DFT results

| compound | space group | case | method | remark | result | observed |
|---|---|---|---|---|---|---|
| Mn2 O9 Rh1 Sr3 | P-3m1 | - | r²SCAN | - | Curie Weiss temperature 120 K | - |
| HgIn4As4Se | R3m | - | r²SCAN+rVV10 | - | rms displacement at 298 K (Se, c) 0.118 Å; rms displacement at 298 K (Se, perpendicular to c) 0.146 Å | - |
| Gd1 K1 Se1 Te1 | R3m | - | r²SCAN + SOC | - | orbital moments (spins along b, Gd) 0.019 μB | - |
| Eu1 Ge2 Ni2 | I4/mmm | - | r²SCAN | - | lowest plasmon 15.07 eV | - |
| Au1 Pd6 W1 | P4/mmm | 197Au Mössbauer effect | r²SCAN | - | quadrupole splitting (Au) 0.66 mm/s; field gradient Vzz (Au) 6.22 ×10²¹ V/m²; field gradient's asymmetry (Au) 0.00 | - |
| vanadium(III) oxide chloride | Pmmn | - | DFT-LDA | - | volume 14.1 Å³/atom | volume = 16.44 Å³/atom (diffraction) |
| As2 Ba1 Cu4 | R-3m | - | r²SCAN + SOC | The undoped crystal's own electrons and holes change the coefficient by 10 μV/K or more up to 10²¹ per cm³ at 300 K, up to 10²¹ at 600 K and up to 10²¹ at 900 K, and the second set's often at heavier doping and lower temperature too. Those values, of which some even have their sign reversed, hang on the overlap, and on giving electrons and holes the same relaxation time. r2SCAN can close a real gap | undoped Seebeck coefficient (a, 300 K) 1 μV/K; undoped Seebeck coefficient (a, 600 K) 7 μV/K | - |
| In1 Mn1 Ta6 | Pm-3 | - | r²SCAN | - | Curie temperature 791 K; mean field temperature 917 K; Curie Weiss temperature 917 K; magnon bandwidth 209 meV | - |
| MgCrNi6 | P4/mmm | - | r²SCAN | - | Curie temperature 327 K | - |
| S1 Sr3 Te2 | I4/mmm | S<sub>i</sub>, under the most favorable growth conditions for the defect | r²SCAN+rVV10 with HSE06 band edges | further charges may be stable | formation energy with Fermi level in mid gap 0.76 eV | - |
| Ir3 Np2 Zn1 | R-3m | 193Ir Mössbauer effect | r²SCAN | - | quadrupole splitting (Ir) 4.59 mm/s; field gradient Vzz (Ir) 26.3 ×10²¹ V/m²; field gradient's asymmetry (Ir) 0.93 | - |
| Cs2 F2 Hg1 I2 | I4/mmm | - | r²SCAN+rVV10 | - | quadrupole coupling size (Hg) 252 MHz; highest NQR line (Hg) 126 MHz | - |
| Sc4FeCu | P4/mmm | - | r²SCAN | - | mean spins by Hirshfeld partitioning (Fe) 2.08 μB | - |
| Ti4Ir2Zn3 | C2/m | - | r²SCAN | - | field gradient Vzz (Ir) 10.5 ×10²¹ V/m²; field gradient's asymmetry (Ir) 0.18; quadrupole coupling size (Ir) 208 MHz; highest NQR line (Ir) 105 MHz | - |
| C3 In2 N6 | R-3c | 600 K | r²SCAN | - | lattice thermal conductivity (c) 5.3 W/(m K) | - |
| Br2 O1 Os1 | Immm | 189Os Mössbauer effect | r²SCAN+rVV10 | - | quadrupole coupling (Os) -26.35 mm/s; field gradient Vzz (Os) -37.0 ×10²¹ V/m²; field gradient's asymmetry (Os) 0.18 | - |